Task: estimate the r2SCAN result for HfO4S5Y2Zn4 (space group #115).
Answer: cell volume per atom 16.7 Å^3/atom

Q: What does r2SCAN give for Mg4PoSe3 (space group #166)?
A: The cell volume per atom is 22.5 Å^3/atom.

Q: What does r2SCAN+rVV10 give for Mg2Sb2Sr2Te (space group #166)?
A: The cell volume per atom is 32.0 Å^3/atom.

Task: estimate the r2SCAN result for Ag8Mn7PoF48 (space group P1).
Answer: cell volume per atom 13.1 Å^3/atom

Q: What does r2SCAN give for TiSb2 (space group I4/mcm)?
A: The cell volume per atom is 21.7 Å^3/atom.
Measurements on it find a volume of 21.42 Å³/atom (293 K, diffraction).

Task: estimate the r2SCAN result for VSiO3 (space group C2/c).
Answer: cell volume per atom 10.4 Å^3/atom

Q: What does r2SCAN+rVV10 give for Mg3S2Se (space group #71)?
A: The cell volume per atom is 18.3 Å^3/atom.

Q: What does vdW-DF-cx give for beta-GaSe (space group P63/mmc)?
A: The cell volume per atom is 24.6 Å^3/atom.
As measured, it has a volume of 24.24 Å³/atom (diffraction).